{"formula": "Ir3Ge7-type trimolybdenum heptaantimonide", "xc": "OFR2", "lattice constant a [Å]": 9.565, "lab value": "a = 9.568 Å (polycrystal, diffraction)"}
{"formula": "rock salt lanthanum monophosphide", "sg": "#225", "xc": "r²SCAN", "volume [Å³ per atom]": 28.0, "lab value": "volume = 27.18 Å³/atom (diffraction)"}
{"formula": "caesium-I", "xc": "vdW-DF-cx", "lattice constant a [Å]": 6.034, "lab value": "a = 6.05 Å (bcc, equilibrium value at absolute zero)"}
{"formula": "monoclinic copper germanium sulphide", "xc": "HSE06+D3", "bulk modulus [GPa]": 86}
{"formula": "hexagonal La2O3", "sg": "P-3m1", "xc": "vdW-DF3-opt2, Reuss's bound, as under hydrostatic pressure", "bulk modulus [GPa]": 115, "lab value": "bulk modulus = 113 GPa (powder, high-pressure equation of state)"}
{"formula": "Fe3Al2Si4", "sg": "Cmcm", "xc": "GGA-PBEsol", "formation energy [eV per atom]": -0.52}
{"formula": "NaClO3", "sg": "P213", "xc": "r²SCANh", "calculated least direct gap [eV]": 7.29}
{"formula": "perovskite barium zirconium trisulfide", "sg": "#62", "case": "at the r2SCAN+rVV10 geometry", "xc": "mBJ", "calculated least direct gap [eV]": 1.52, "lab value": "band gap = 1.81 eV (distorted perovskite, ceramic, 300 K, photoluminescence)"}